{"compound": "In4Se3S", "system": "sheet", "method": "GLLB-SC", "mean electron effective mass [electron masses]": 0.23}
{"compound": "O7ScSi2Y", "space_group": "C2, no. 5", "system": "-1% uniaxial strain along [100]", "method": "PBEsol", "remark": "without LO-TO splitting", "highest zone-center phonon frequency [cm⁻¹]": 1070}
{"compound": "Ba2GeO4", "space_group": "Pnma", "method": "PBE", "remark": "doubtful: it includes the strain energy of another functional's geometry", "formation energy [eV per atom]": -2.41}
{"compound": "HfSi8Ti3", "space_group": "Amm2, no. 38", "system": "-3% biaxial strain in the (100) plane", "method": "PBE", "density of states within about 0.4 eV of the Fermi level [states/eV per atom]": 0.273, "energy relative to the unstrained cell [meV/atom]": 22.49, "mean in-plane stress, positive in tension [GPa]": -8.230}
{"compound": "Bi-II", "method": "r2SCAN", "volume [Å³ per atom]": 33.9, "experiment": "Bi (R-3m): volume 34.99 Å³/atom (4 K, diffraction)"}
{"compound": "β-Ge3N4", "space_group": "P63/m, no. 176", "system": "started as P63/m", "method": "PBEsol", "static dielectric constant": 10.1, "experiment": "Ge3N4 (phase not stated): static permittivity 6.5 (film)"}
{"compound": "Ge3Hf3N8", "space_group": "Pm", "method": "PBE", "remark": "doubtful", "hole mass (harmonic mean over directions) [m_e]": 1.460}
{"compound": "MgSnO2", "system": "sheet", "method": "PBE+D3(BJ)", "remark": "doubtful", "ionization potential [eV]": 3.73}
{"compound": "Al4C4Zr", "space_group": "P-3m1, no. 164", "system": "+3% shear strain between [11-20] and [0001]", "method": "r2SCAN+D3(BJ)", "calculated band gap [eV]": 0.00}
{"compound": "rock-salt FeO", "method": "PBEsol", "density of states within about 0.2 eV of the Fermi level [states/eV per atom]": 0.629, "mean Fermi velocity [10⁵ m/s]": 3.266, "spin polarisation near the Fermi level [%]": -95.20, "largest spin moment on one atom [μB]": 3.524, "experiment": "ordered moment 4.03 μB (for Fe, for the composition Fe₀.₉₉O, at 8 K, by neutron diffraction, on a powder)"}
{"compound": "In2SeTe", "space_group": "R3m, no. 160", "method": "LDA", "volume [Å³ per atom]": 31.2}
{"compound": "C4Nb2TaTi", "space_group": "P2/m, no. 10", "system": "+3.6% uniaxial strain along [010]", "method": "r2SCAN", "calculated band gap [eV]": 0.00}
{"compound": "Cu2PbTe4Zr", "space_group": "Pm, no. 6", "method": "PET-OMat-S (machine-learned potential)", "formation energy [eV per atom]": -0.40}
{"compound": "C8Nb3Ta5", "space_group": "R3m, no. 160", "system": "+1.5% uniaxial strain along [0001]", "method": "PBE", "lattice constant a [Å]": 3.156, "lattice constant c [Å]": 63.01, "density [g/cm³]": 11.73, "mean distance to the nearest neighbour [Å]": 2.240, "shortest distance from Ta to its first shell of neighbours [Å]": 2.231, "longest distance from Ta to its first shell of neighbours [Å]": 2.250}
{"compound": "IrPtSi", "space_group": "F-43m, no. 216", "method": "PBEsol", "transverse speed of sound in a polycrystal [km/s]": 2.511, "elastic Debye temperature [K]": 341.6}
{"compound": "MgZnAl4O8", "space_group": "F-43m", "system": "+2.4% biaxial strain in the (001) plane", "method": "PBE", "density [g/cm³]": 3.881, "mean distance to the nearest neighbour [Å]": 1.926, "shortest distance from O to its first shell of neighbours [Å]": 1.914, "longest distance from O to its first shell of neighbours [Å]": 1.991, "strain normal to the (001) plane [%]": -2.603}
{"compound": "Fe4Pt3Pd", "space_group": "Cmmm", "system": "+1% biaxial strain in the (010) plane, other dimensions held", "method": "PBE", "density of states within about 0.2 eV of the Fermi level [states/eV per atom]": 0.684, "spin polarisation near the Fermi level [%]": -46.95, "largest spin moment on one atom [μB]": 2.972, "energy relative to the unstrained cell [meV/atom]": 3.789, "mean in-plane stress, positive in tension [GPa]": 4.459}
{"compound": "BiO4PTa2Te4", "space_group": "Cm, no. 8", "method": "PBEsol", "remark": "doubtful: the gap is so narrow that the bands may be inverted", "mean electron effective mass [electron masses]": 0.24}
{"compound": "MoO8Sr2W", "space_group": "I-4, no. 82", "method": "HSE06@PBE", "calculated smallest direct gap [eV]": 5.741}
{"compound": "ScAl3C3", "space_group": "P63/mmc", "system": "-1% uniaxial strain along [0001]", "method": "r2SCAN", "energy relative to the unstrained cell [meV/atom]": 1.247, "uniaxial stress, positive in tension [GPa]": -3.261}
{"compound": "Fe2Mo", "space_group": "P63/mmc", "system": "+3% biaxial strain in the (10-10) plane, other dimensions held", "method": "PBEsol", "remark": "doubtful", "density of states within about 0.4 eV of the Fermi level [states/eV per atom]": 1.212, "spin polarisation near the Fermi level [%]": 9.52, "largest spin moment on one atom [μB]": 1.287, "energy relative to the unstrained cell [meV/atom]": 36.47, "mean in-plane stress, positive in tension [GPa]": 15.58}
{"compound": "BiSb3Te6", "system": "sheet", "method": "LDA", "ionization potential [eV]": 5.22}
{"compound": "InN2Y", "space_group": "P4/nmm, no. 129", "system": "-1.6% uniaxial strain along [110]", "method": "HSE06@PBE", "calculated smallest direct gap [eV]": 1.776}
{"compound": "Mg5S4Se", "space_group": "I4/mmm, no. 139", "method": "SevenNet-0 (machine-learned potential)", "shear modulus (Hill average) [GPa]": 34.42, "Young's modulus (Hill average) [GPa]": 88.72, "elastic constant C11 [GPa]": 119.8, "elastic constant C12 [GPa]": 37.35, "elastic constant C13 [GPa]": 52.01, "elastic constant C33 [GPa]": 107.3}
{"compound": "Al2O4Zn spinel", "space_group": "Fd-3m, no. 227", "method": "r2SCAN", "volume [Å³ per atom]": 9.4, "experiment": "volume 9.44 Å³/atom (diffraction)"}
{"compound": "GeO4Sn", "space_group": "Cmmm, no. 65", "system": "-1% biaxial strain in the (001) plane", "method": "CHGNet 0.3.0 (machine-learned potential)", "energy relative to the unstrained cell [meV/atom]": 1.906, "mean in-plane stress, positive in tension [GPa]": -2.782}
{"compound": "W3CrP8", "space_group": "Cm", "method": "PBE", "volume [Å³ per atom]": 14.3}
{"compound": "AlNi2Ru", "space_group": "Fm-3m, no. 225", "method": "LDA", "density of states within about 0.2 eV of the Fermi level [states/eV per atom]": 1.467, "mean Fermi velocity [10⁵ m/s]": 1.405, "spin polarisation near the Fermi level [%]": -38.52, "largest spin moment on one atom [μB]": 0.491}
{"compound": "Ge5Si", "space_group": "I-4m2, no. 119", "method": "PBEsol", "volume [Å³ per atom]": 22.3}
{"compound": "Ruddlesden-Popper Ba2PbO4", "space_group": "I4/mmm", "system": "at 5 GPa", "method": "PBE", "lattice constant a [Å]": 4.305, "lattice constant c [Å]": 13.26, "density [g/cm³]": 7.376, "mean distance to the nearest neighbour [Å]": 2.268, "shortest distance from O to its first shell of neighbours [Å]": 2.152, "longest distance from O to its first shell of neighbours [Å]": 2.172, "experiment": "Ba2PbO4 (I4/mmm) at ambient pressure: a = 4.305, c = 13.273 Å; Ba2PbO4 (tetragonal, I4/mmm) at ambient pressure: density 7.34 g/cm³"}
{"compound": "C2NbSi", "space_group": "P63mc, no. 186", "method": "PET-OMAD-S (machine-learned potential)", "elastic constant C44 [GPa]": 43.20, "Poisson's ratio (Hill average)": 0.326, "longitudinal speed of sound in a polycrystal [km/s]": 7.741, "transverse speed of sound in a polycrystal [km/s]": 3.935, "elastic Debye temperature [K]": 570.5}
{"compound": "GeSi", "space_group": "P-3m1, no. 164", "system": "+4.5% biaxial strain in the (0001) plane", "method": "Tersoff (force field)", "lowest optical phonon at the zone centre (negative if imaginary) [cm⁻¹]": 56.03}